First-principles data

When a neutral hafnium-on-strontium antisite (Hf_{Sr}) in a sheet of HfSe₆Sr (supercell size: 32 atoms) is calculated with r²SCAN (remark: doubtful), the work function is 4.9 eV.

As measured, VO2 (P21/c) has a work function of 4.81 eV. We ran revPBE on the (001) surface of rutile VO2 (space group P42/mnm) (6.8 Å film) and found that its work function is 4.0 eV.

When the (100) face of orthorhombic Cu₂GeSe₃ (d_slab = 6.0 Å) is calculated with PBEsol, the work function is 5.2 eV.

As measured, AlNi (CsCl structure (B2), Pm-3m) has a work function of 4.81 eV ((110) face, photoemission low-energy cutoff). We ran LDA on the (112̄0) face of AlNi (space group #166) (d_slab = 5.5 Å) and found that its work function is 4.4 eV.

When a (110) surface slab of AlCuNi (ca. 12 Å thick) is calculated with PBEsol, the work function is 4.9 eV.

When Li (phase not stated) is measured, the work function is 2.9 eV (relatively uncertain value, field emission). When the (0001) face of hcp Li (d_slab = 20.0 Å) is calculated with r²SCAN, the work function is 3.2 eV.

When the (100) face of AuPb₂Sn₂ (space group #41) (d_slab = 6.9 Å) is calculated with PBEsol, the work function is 3.7 eV.

When the (112̄0) face of CNNbTa (space group #160) (d_slab = 9.5 Å) is calculated with optB88-vdW, the work function is 4.2 eV.